Simulation summary

PET-OMat-S (machine-learned potential) gives a (100)-oriented PtNiGeSi surface (Pmn2$_{1}$) (slab thickness = 5.3 Å) a γ$_{surf}$ of 1.2 J/m^2. PBE gives a (010)-oriented cubic palladium diselenide surface (slab thickness = 6.3 Å) a vacuum work function of 5.1 eV. In the lab, PdSe2 (puckered pentagonal layered, Pbca) shows a work function of 4.88 eV (film, 20 layers, Kelvin probe force microscopy). PBE+D3(BJ) gives a neutral S-on-Te antisite (next to 3 Sb) in a sheet of GeSb2S2Te2 (28-atom cell) (remark: doubtful) an IP of 5.2 eV. SevenNet-l3i5 (machine-learned potential) gives Sb on the Se site (Sb$_\text{Se}$) in ordered W$_{0.5}$Mo$_{0.5}$S$_{1.5}$Se$_{0.5}$ (R3m) ((0001) biaxial strain ε$_{∥}$ = -1.5% (ordered-cell indexing), 1 of 4 sublattice sites) (remark: doubtful: it includes the strain energy of another functional's geometry) a ΔE$_{sub}$ of 1.4 eV. PBEsol predicts that the (101) surface of L10 MnGa (P4/mmm) (8.7 Å film) has a vacuum work function of 4.5 eV. HSE03 gives Sn3GeO8 (Immm) a calculated largest gap near E$_{F}$ of 2.420 eV and a calculated energy gap between occupied and unoccupied states of 2.420 eV. PBE predicts that the (11-20) surface of MgSnAs2 (R3m) (6.5 Å film) has an IP of 5.0 eV. r²SCAN gives a (010)-oriented Ge$_{5}$Si surface (Imm2) (6.1 Å slab, dangling bonds saturated with H) a surface formation energy with respect to the bulk and H$_{2}$ molecules of 0.335 J/m^2. PBEsol predicts that the (111) surface of Au (gold) (slab thickness = 21.2 Å) has a γ$_{surf}$ of 1.0 J/m^2. Measurements on Au (Fm-3m) find a mean surface energy of 1.41 J/m² (at melting point, in vacuum, zero creep). PBEsol predicts that a (11$\bar{2}$0)-oriented w-boron nitride surface (slab thickness = 5.1 Å) has an IP of 6.6 eV. r²SCAN+D3(BJ)-ATM predicts that a (110)-oriented chalcopyrite copper aluminum diselenide surface (slab thickness = 4.0 Å) has a γ$_{surf}$ of 0.5 J/m^2. PBEsol predicts that a (10$\bar{1}$0)-oriented AgLiCl$_{2}$ surface (R$\bar{3}$m) (slab thickness = 8.6 Å) has a γ$_{surf}$ of 0.3 J/m^2. revTPSS gives a freestanding sheet of graphite (carbon) (P6$_{3}$/mmc) (3L) a calculated bandgap of 0.0 eV. When C (P63/mmc) is measured, the band gap is 0.0 eV (film, 1 layer, electrical transport in field-effect transistors). r²SCAN+rVV10 predicts that a sheet of LaOI (P4/nmm) (2 layers) has an EA of 3.0 eV. HSE06 gives the (010) surface of TiSiO4 (Pmc21) (15.3 Å film) an IP of 7.6 eV. PBE gives Ni$_{3}$Fe (I4/mmm) a unit cell dimension a of 3.543 Å and a unit-cell parameter c of 7.083 Å. r²SCAN predicts that a (100)-oriented AgPt$_{3}$Au$_{2}$ surface (C2) (slab thickness = 9.3 Å) has an average distance from each atom to its closest neighbor of 2.760 Å, a slab thickness between the outermost nuclei of 7.395 Å and a min. internuclear distance of 2.663 Å. MEAM (force field) gives a (0001)-oriented alpha-titanium surface (P6$_{3}$/mmc) (slab thickness = 6.9 Å) a γ$_{surf}$ of 2.1 J/m^2. Experiment gives Ti (P63/mmc) a mean surface energy of 1.7 J/m². PBE0@PBE predicts that a (11$\bar{2}$0)-oriented layered α-lithium aluminate surface (slab thickness = 9.8 Å) has an IP of 7.5 eV. SevenNet-0+D3(BJ) (machine-learned potential) gives a freestanding sheet of ordered Mg$_{0.5}$Zn$_{0.5}$Cl$_{2}$ (C2/m) (4L) an energy of cleavage of 0.2 J/m^2. PBE predicts that Mg on the Al site (Mg$_\text{Al}$) (site 2 of 2) in ordered In$_{0.5}$Ga$_{0.5}$AlO$_{3}$ (R3) (1 in every 8 substituted) has a unit cell dimension a of 5.105 Å, a unit-cell parameter c of 13.61 Å, an avg. dopant–NN distance (6 neighbors) of 2.085 Å and a relative variation of the volume per atom of 1.132 %. LDA gives In on the Mg site (In$_\text{Mg}$) in ordered Mg$_{0.5}$Cd$_{0.5}$Sc$_{2}$Al (R$\bar{3}$m) (1 in every 4 substituted) a ΔE$_{sub}$ of -0.8 eV. r²SCAN+rVV10 gives a sheet of NbMoS4 (C2/m) (2 layers) a near-Fermi-level density of states (DOS, window half-width ≈ 0.2 eV) of 0.411 states/eV per atom. PBEsol predicts that A15 Mo3Si (Pm-3n) has a unit cell dimension a of 4.858 Å. Experimentally, it has a = 4.892 Å (A15).